Simulation summary

formula; space group; system; method; volume per atom [Å³/atom]; lab value
V2Re3Ru2Al3; P4mm; NM calculation; r²SCAN; 13.8; -
ZrMnPd2; Fm-3m; -; r²SCAN; 16.9; -
TlCrSe2; R3m; -; r²SCAN; 23.6; -
Gd3Mg4Ag2; P-6; -; PBE; 25.4; -
Na3CuC4; I-4m2; -; r²SCAN; 16.9; -
Be3MnN3; C2221; -; r²SCAN; 8.1; -
CoZnAs; P4/nmm; -; r²SCAN; 14.1; -
K3Na3TcAs3O; P63mc; -; r²SCAN; 26.5; -
RbTaF6; R-3; -; HSE06; 17.9; -
NiGa3; Cmmm; -; r²SCAN; 15.7; -
MnVO3; P-1; -; r²SCAN+U; 10.6; -
KCuFe2O4; P-3m1; -; r²SCAN+U; 12.0; -
WOSCl2; Imm2; -; vdW-DF3-opt2; 23.5; -
MnTe; F-43m; -; r²SCAN+rVV10; 30.9; MnTe (P63/mmc): volume = 24.89 Å³/atom (diffraction)
CsTlHgSe2; Pmc21; -; r²SCAN+rVV10; 33.0; -
MoNS; R-3m; -; r²SCAN+rVV10; 14.7; -
CsMn4AsSe3; Amm2; -; r²SCAN+rVV10; 29.0; -
NOBr; Pnma; -; HSE06+D3; 23.3; -
K3Os2Ta2O13; I4/mmm; -; r²SCAN; 12.3; -
EuIF; R-3m; -; r²SCAN+rVV10; 28.3; -
NbSiCl8; P-1; -; r²SCAN+rVV10; 26.3; -
PtI4; P3121; -; r²SCAN+rVV10; 36.3; PtI4 (Pbca): volume = 34.80 Å³/atom (diffraction)
BaV2F7; C2/c; -; r²SCAN; 13.4; -
Hf5Sn2S12; P-3m1; no spin; PBE; 28.0; -
Cs2Zr2O5; P-6m2; -; r²SCAN; 20.7; -
NaAg2SbS4; I222; -; r²SCAN+rVV10; 23.3; -
NaPF6; P312; -; r²SCAN; 12.3; NaPF6 (Fm-3m): volume = 13.79 Å³/atom (diffraction)
LaMnSbO; P4/nmm; -; r²SCAN+U; 22.1; -
Nb5C4S; R-3m; -; PBE; 13.4; -
Ca3Ag2Zn2P4; P-3m1; -; r²SCAN+rVV10; 20.0; -
Zr4Re5Tc3; P-6m2; -; r²SCAN; 17.2; -
WBeB4; P6/mmm; -; r²SCAN; 8.0; -